Computed values

monoclinic NbNiPt (C2/c, no. 15), +4.5% biaxial strain in the (001) plane
functional: PBEsol
remark: without LO-TO splitting
maximum zone-center phonon frequency (no LO-TO splitting): 269 cm⁻¹

hcp Ru (P6$_{3}$/mmc, no. 194), +2% uniaxial strain along [1-100], other dimensions held
functional: EAM (force field)
remark: without LO-TO splitting
maximum zone-center phonon frequency (no LO-TO splitting): 327 cm⁻¹

orthorhombic ZrCu$_{2}$Ni$_{2}$Ga (Imm2, no. 44), +0.5% biaxial strain in the (001) plane
functional: r2SCAN
remark: without LO-TO splitting
maximum zone-center phonon frequency (no LO-TO splitting): 364 cm⁻¹

LaInS2 (R-3m)
functional: HSE06
remark: without LO-TO splitting
maximum zone-center phonon frequency (no LO-TO splitting): 239 cm⁻¹

rhombohedral GaAl$_{3}$PSb$_{3}$ (R3m, no. 160)
functional: PET-MAD-S 1.6 (machine-learned potential)
remark: without LO-TO splitting
maximum zone-center phonon frequency (no LO-TO splitting): 419 cm⁻¹

trigonal YTi$_{2}$N$_{3}$ (P$\bar{3}$m1, no. 164), on the lattice of YHf2N3
functional: HSE06
remark: without LO-TO splitting
maximum zone-center phonon frequency (no LO-TO splitting): 456 cm⁻¹

tetragonal LaScAl$_{2}$ (P4/mmm, no. 123)
functional: r2SCAN
remark: without LO-TO splitting
maximum zone-center phonon frequency (no LO-TO splitting): 258 cm⁻¹

rhombohedral Bi$_{2}$S$_{2}$Se (R$\bar{3}$m, no. 166), +0.8% uniaxial strain along [1-100]
functional: r2SCAN+D3(BJ)
remark: without LO-TO splitting
maximum zone-center phonon frequency (no LO-TO splitting): 259 cm⁻¹

monoclinic N$_{3}$SO$_{2}$F (Cc, no. 9), at 1.5 GPa
functional: PET-OMAD-S+D3(BJ) (machine-learned potential)
remark: without LO-TO splitting
maximum zone-center phonon frequency (no LO-TO splitting): 2299 cm⁻¹

NiSi (C2/m)
functional: PBEsol
remark: without LO-TO splitting
maximum zone-center phonon frequency (no LO-TO splitting): 398 cm⁻¹
experiment: NiSi (Pnma): highest zone-centre phonon = 398 cm⁻¹ (film, Raman scattering at room temperature)

ScGe2 (Cmcm), +3.6% uniaxial strain along [001]
functional: PBEsol
remark: without LO-TO splitting
maximum zone-center phonon frequency (no LO-TO splitting): 267 cm⁻¹

cubic TiNiCoAl (F$\bar{4}$3m, no. 216)
functional: HSE06
remark: doubtful: a missing or small moment may come from starting with too little spin, or none; without LO-TO splitting
maximum zone-center phonon frequency (no LO-TO splitting): 337 cm⁻¹